monoclinic Sr2Mn2CP2 (C2/m); r2SCAN; computed bandgap energy 0.00 eV
Na2TeI6 (C2/m); r²SCAN+rVV10; mean atomic volume 38.6 Å³ per atom
monoclinic Sc2InCl4F3 (P2/m); r²SCAN+rVV10; mean atomic volume 23.1 Å³ per atom
tetragonal Th2SnN2Br (P4/nmm); r2SCAN; bulk modulus B 66 GPa
tetragonal CaRu2As2 (I4/mmm); r2SCAN; ρ_calc 7.19 g/cc; formation energy ΔEcp relative to the most competing phases -85 meV per atom; cohesive energy (E_coh) 4.82 eV atom⁻¹; electronic density of states at the Fermi level N(EF) 0.27 per eV per atom
rhombohedral LiBaLaWO6 (R3); r2SCAN; formation energy from the elements -2.97 eV atom⁻¹
cubic Pt2ZnAl (Fm-3m); r2SCAN; mean atomic volume 14.3 Å³ per atom
tetragonal Mn2MoO5 (I4_1/amd), transition: Néel; r²SCAN+U fit to orders; mean-field T_N from exchange constants fitted to magnetic orderings 81 K; θCW (fit to energies of magnetic configurations) -195 K; spin-wave bandwidth (total-energy mapping method) 14 meV; spin-wave velocity vsw from exchange constants fitted to different magnetic orders 6.9 km s⁻¹
orthorhombic TlAgHgTe2 (Pnma); a Pourbaix diagram (r²SCAN+rVV10, with tabulated energies of ions and oxides); max. dissolved or volatilized atom fraction (O and H not counted, pH 7, E = −0.7 to 0.7 V) 60 %; volume ratio of oxygen-containing solid products to the parent phase at its least stable potential between −0.7 and 0.7 V at pH 7 0.0; maximum aqueous decomposition free energy ΔG_pbx between −0.7 and 0.7 V at pH 7 0.35 eV atom⁻¹
perovskite-type manganese metasilicate; r²SCAN+U; formation energy from the elements -2.50 eV atom⁻¹ [experimental value: MnSiO3 (P-1): formation enthalpy = -315.7 kcal/mol, or -2.738 eV/atom (298 K, crystalline)]
Rh2Ge (Pnma); r2SCAN; mean atomic volume 13.9 Å³ per atom [experimental value: volume = 13.73 Å³/atom (diffraction)]
orthorhombic Y3Np2Au2In4 (Pbam); PBEsol; formation energy from the elements -0.36 eV atom⁻¹
K2Ni3Se4 (Fmmm), no spin; PBE; mean atomic volume 24.4 Å³ per atom
monoclinic CuPaO3 (C2/m); r2SCAN; mean atomic volume 17.3 Å³ per atom
MoKrI3 (Pmma); r²SCAN+rVV10; formation energy from the elements -0.32 eV atom⁻¹
hexagonal RbLiFe2O4 (P6_322); r2SCAN; ρ_calc 3.56 g/cc; formation energy ΔEcp relative to the most competing phases 12 meV per atom; cohesive energy (E_coh) 4.72 eV atom⁻¹
La2Os2I (P63/mmc); r²SCAN+rVV10; mean atomic volume 28.7 Å³ per atom
Tl3Fe2Br2Cl7 (C2/m); r²SCAN+U+rVV10; mean atomic volume 25.7 Å³ per atom
NaMgGaF6 (R3); r²SCAN+U; magnetization M 0.00 Bohr magnetons per atom
Sr2MnGaO5 (Ima2); HSE06; HSE06 band gap reduction on ferromagnetic spin alignment 1.87 eV; HSE06 band gap Eg for ferromagnetic ordering 1.00 eV
rhombohedral BaIr2Zn (R-3m); r2SCAN (remark: the magnetic order is undecided); magnetization M 0.06 Bohr magnetons per atom
CaCdHf2O6 (Pmn21); r²SCANh; magnetization M 0.00 Bohr magnetons per atom
tetragonal thallium gallium diselenide (I4/mcm); r²SCAN+rVV10; magnetization M 0.00 Bohr magnetons per atom
orthorhombic NbCoAs (Pnma), compare: mixture; LDA; volume V calculated within the local density approximation (LDA) 13.32 Å³ per atom; E_f (LDA) -0.640 eV atom⁻¹; LDA max. site moment 0.00 μB